{"compound": "tetragonal perovskite barium titanate", "system": "under uniaxial strain of +0.5% in the [100] direction", "method": "r²SCAN", "volume [Å3/atom]": 13.0, "measured": "unstrained BaTiO3 (P4mm): volume = 12.85 Å³/atom (diffraction)"}
{"compound": "KC", "space_group": "I4_1/acd", "method": "LDA", "volume [Å3/atom]": 24.1, "measured": "volume = 26.00 Å³/atom (diffraction)"}
{"compound": "ZrAg3B2", "space_group": "P6/mmm", "method": "PBEsol", "volume [Å3/atom]": 14.1}
{"compound": "CoNiAl2", "space_group": "Pm", "method": "PET-OMat-S (machine-learned potential)", "volume [Å3/atom]": 11.8}
{"compound": "indium", "space_group": "Fm-3m", "method": "PBE", "volume [Å3/atom]": 27.5, "measured": "In (I4/mmm): volume = 26.14 Å³/atom (diffraction)"}
{"compound": "monoclinic zirconia", "space_group": "P2_1/c", "method": "rigid-ion Morse (force field)", "volume [Å3/atom]": 11.8, "measured": "volume = 11.70 Å³/atom (diffraction)"}
{"compound": "TiMoN2", "space_group": "P-6m2", "system": "+1% biaxial strain in the (0001) plane", "method": "PBEsol", "volume [Å3/atom]": 9.8}
{"compound": "TiSi3C4", "space_group": "P3m1", "system": "at 3 GPa", "method": "GFN1-xTB (tight binding)", "volume [Å3/atom]": 11.1}
{"compound": "SnSiGe2", "space_group": "P31m", "system": "-1.5% biaxial strain in the (0001) plane", "method": "GFN1-xTB (tight binding)", "volume [Å3/atom]": 25.1}
{"compound": "Sb2Se2Te", "space_group": "R-3m", "system": "+1% biaxial strain in the (0001) plane", "method": "PBE+D3(BJ)", "volume [Å3/atom]": 28.1, "measured": "unstrained Sb2Se2Te (R3m): volume = 28.79 Å³/atom (diffraction)"}
{"compound": "Ta3Ti2C5", "space_group": "I4/mmm", "method": "PBEsol", "volume [Å3/atom]": 10.6}
{"compound": "Cu2SeCl2", "space_group": "Pmmm", "method": "r2SCAN+D3(BJ)", "volume [Å3/atom]": 23.0}